Calculated properties

orthorhombic Hf₂ZrGeO₈ (Amm2)
functional: PBE
computed direct gap E_g,dir: 2.530 eV

rutile-type zinc difluoride
functional: LDA
hole conductivity effective mass (directional harmonic mean): 2.714 m₀

Fe2CoPt (R3m)
functional: EAM (force field)
VRH shear modulus G: 44.32 GPa
modulus of elasticity (Hill average): 121.4 GPa
C11: 251.6 GPa
C12: 128.8 GPa
C13: 94.24 GPa
C33: 257.0 GPa

pre-perovskite PTO, (110) plane strained biaxially by -2.25%
functional: r2SCAN
remark: doubtful: it includes the strain energy of another functional's geometry
strain-induced change in total energy: 2.617 meV/atom

cubic FePb₂TaO₆ (Fm3̄m), uniaxial [001] strain of -2%
functional: PBE
remark: not the ground state
volumetric mass density: 10.03 g/cm3
mean NN distance: 2.124 Å
minimum first-shell coordination distance d_min of O: 1.948 Å
longest O–neighbour distance in the first coordination sphere: 2.007 Å
average transverse strain: -2.103 %

triclinic ScAl₃B₂N₆ (P1)
functional: MS2
remark: doubtful: it includes the strain energy of another functional's geometry
formation energy from the elements: -1.30 eV per atom

CuMnSb (I-4m2), -1.5% uniaxial strain along [100]
functional: PBEsol
total magnetic moment per atom: 0.00 μ_B/atom

trigonal InBSb₂ (P3m1)
functional: r2SCAN
computed band-gap energy: 0.00 eV

tetragonal Pb₂SSe (P4/nmm)
functional: rev-vdW-DF2
volumetric mass density: 7.809 g/cm3
mean NN distance: 2.989 Å
a-axis length: 4.287 Å
unit-cell edge length c: 12.16 Å
mean Pb-site bond distance (CN = 3): 3.014 Å

trigonal Sc₃B₅Sb₈ (P3m1)
functional: PBE+D3(BJ)
D(E) averaged from about 0.4 eV below to about 0.4 eV above E_F: 0.559 states/eV per atom

wurtzite gallium(III) phosphide
functional: r2SCAN
C13: 38.83 GPa
C33: 198.7 GPa
C44: 45.34 GPa
Voigt-Reuss-Hill Poisson ratio ν_VRH: 0.245
empirically predicted hardness H_V: 8.353 GPa
speed of sound (longitudinal, polycrystalline): 6.349 km s⁻¹
measured: GaP (F-43m): Poisson's ratio 0.305 (298 K), Knoop hardness 9.45 GPa (25 g load, varies by ±1550 MPa with indenter orientation), longitudinal speed of sound 6.32 km/s (298 K)

rhombohedral cadmium zirconate (R3c)
functional: SevenNet-0+D3(BJ) (machine-learned potential)
average volume per atom: 13.3 Å³ per atom

tetragonal CaSe₂ (I4/mmm)
functional: r2SCAN+rVV10
remark: without LO-TO splitting
top zone-centre optical mode: 266 cm⁻¹

tetragonal RuNiSi₂ (P4/mmm)
functional: PW91
computed band-gap energy: 0.00 eV

hexagonal MoSnS₄ (P6̄m2)
functional: r2SCAN+rVV10
average volume per atom: 20.2 Å³ per atom

hexagonal manganese(II) sulfide (P6₃/mmc)
functional: PBE
average volume per atom: 16.1 Å³ per atom
measured: MnS (F-43m): volume 21.95 Å³/atom (diffraction)

cubic Na₈MnP₄ (Fd3̄m)
functional: PBE
a-axis length: 13.36 Å

tetragonal ScAlN₂ (P4/mmm), (100) plane strained biaxially by -1.2%
functional: PBEsol
strain-induced change in total energy: 5.096 meV/atom
avg. in-plane stress (+ = tension): -6.743 GPa

tetragonal Mg₁₄CuCoO₁₆ (P4/mmm)
functional: PET-OMat-S (machine-learned potential)
average volume per atom: 9.7 Å³ per atom

SnSSe, sheet
functional: PBE
computed band-gap energy: 0.97 eV

orthorhombic cesium strontium bromide (Pnma), (001) plane strained biaxially by +3%
functional: SevenNet-0 (machine-learned potential)
average volume per atom: 43.4 Å³ per atom

monoclinic Fe₄CoNi (Pm), sheared by +2.25% between the [100] and [010] axes
functional: PBE
D(E) averaged from about 0.2 eV below to about 0.2 eV above E_F: 0.886 states/eV per atom
spin polarization near E_F: -41.00 %
maximum site-projected spin moment: 2.547 μB

rock-salt silver(I) chloride (Fm3̄m), uniaxial [110] strain of +1.5%
functional: PBEsol+D3
average electron effective mass: 0.25 m₀
measured: unstrained AgCl (Fm-3m): electron mass 0.43 m_e (polaron)

cubic VCoSi (F4̄3m)
functional: PET-OMat-S (machine-learned potential)
average volume per atom: 13.3 Å³ per atom
measured: VCoSi (Pnma): volume 12.23 Å³/atom (293 K, diffraction)